When C15 TaV2 (Fd-3m) is calculated with AM05, the atomic volume is 14.6 A^3/atom. In the lab, it shows a volume of 15.29 Å³/atom (diffraction).
When Ga3NbV2 (C2/m) is calculated with HSE06, the density of states within about 0.2 eV of the Fermi energy is 0.463 states/eV per atom.